Simulation summary

trigonal Nb2Cr2C3Si [P3m1, #156], biaxially strained by +0.5% in the (0001) plane | DFT (LDA) | computed VBM–CBM gap 0.0 eV
rhombohedral Mo2Si5C7 [R3m, #160] | PET-OMAD-S (machine-learned potential) (remark: without LO-TO splitting) | highest optical phonon frequency at Γ 864 cm^-1
orthorhombic Nb3TiO8 [Immm, #71], pressurized to 4 GPa | DFT-PBEsol | volume 11 A^3/atom
cubic NiCu3 [Pm-3m, #221] | DFT-PBE | electronic DOS in a window of about ±0.2 eV centered on the Fermi energy 0.525 states/eV per atom | mean magnitude of the group velocity on the Fermi surface 4.900 10⁵ m/s
Ga2Al2PAs3 [Cm], +2% uniaxial strain along [100] | GW (G0W0@PBE) | computed VBM–CBM gap 1.7 eV
Cu2GaAlO4 [P2/m] | MACE-MPA-0+D3(BJ) (machine-learned potential) | volume 11 A^3/atom
HfNCl, isolated sheet | revPBE | computed smallest valence-to-conduction band gap at the same k-point 2.558 eV
Ta2W2Mo [Fmm2], -1.6% uniaxial strain along [001] | MACE-MPA-0 (machine-learned potential) | energy relative to the unstrained structure 3.500 meV per atom | uniaxial stress σ (positive in tension) -4.178 GPa
Pt2SSe2Te [Pm], -3.6% biaxial strain in the (100) plane | LAK | electronic DOS in a window of about ±0.2 eV centered on the Fermi energy 0.132 states/eV per atom
ZnSe, biaxially strained by +3.6% in the (001) plane | WC | volume 23 A^3/atom; vs experimental value: unstrained ZnSe (F-43m): volume = 22.55 Å³/atom (diffraction)
CuAlAsCl [R3m], +2.4% biaxial strain in the (0001) plane | HSE03 | computed smallest valence-to-conduction band gap at the same k-point 2.191 eV
monoclinic MoW3S2Te6 [Pm, #6], pressurized to 2 GPa | vdW-DF-cx | electronic DOS in a window of about ±0.4 eV centered on the Fermi energy 0.309 states/eV per atom